Computed values

BLYP gives monoclinic Eu$_2$O$_2$(SO$_4$) [C2/c] a lattice constant a of 14.032 Å, a lattice constant b of 4.294 Å, a lattice constant c of 8.360 Å and a cell angle β of 107.78 degrees.
HSEsol gives scheelite-type BaMoO$_4$ an isotropic shear modulus of 27.1 GPa, an isotropic Young's modulus of 71.4 GPa, an isotropic Poisson's ratio of 0.320, an elastic constant C11 of 103 GPa, an elastic constant C12 of 59.5 GPa and an elastic constant C13 of 46.6 GPa.
PBE0 predicts that Ti2CS [P63/mmc] has a Debye temperature of 777 K. When it is measured, the Debye temperature is 765 K (hexagonal 211 MAX phase, ceramic, calorimetric, specific heat).
r²SCAN predicts that orthorhombic Li$_2$GeO$_3$ [Cmc2$_1$] has a cohesive energy of 4.69 eV per atom.